{"formula": "tetragonal cadmium zinc oxide CdZnO2", "sg": "P-4m2", "case": "+1.5% strain along [100], no Poisson relaxation", "xc": "DFT (LDA)", "strain energy per atom [meV per atom]": 1.536, "uniaxial tensile stress (negative in compression) [GPa]": 2.739}
{"formula": "rhombohedral Co-Ag-Cu compound CoAgCu2", "sg": "R3m", "xc": "EAM (force field)", "incompressibility [GPa]": 128}
{"formula": "orthorhombic Fe-Ni-Pt compound Fe3Ni5Pt8", "sg": "Amm2", "xc": "EAM (force field)", "incompressibility [GPa]": 213}
{"formula": "InS", "sg": "C2/m", "case": "on the lattice of InSe", "lab value": "unstrained InS (Pnnm): band gap 1.9 eV (single crystal, 300 K, optical measurements)", "xc": "PBE0", "calculated bandgap energy [eV]": 2.27}